DFT (PBEsol) gives 2H-CuGaO2 (space group P63/mmc) (-1% uniaxial strain along [0001]) a theoretical minimum direct band gap of 1.718 eV. When unstrained CuGaO2 (Pna21) is measured, the band gap is 1.47 eV (powder, diffuse reflectance absorption edge).
HSE06 hybrid DFT predicts that SbCl3 (space group P-31m) has a theoretical minimum direct band gap of 3.225 eV.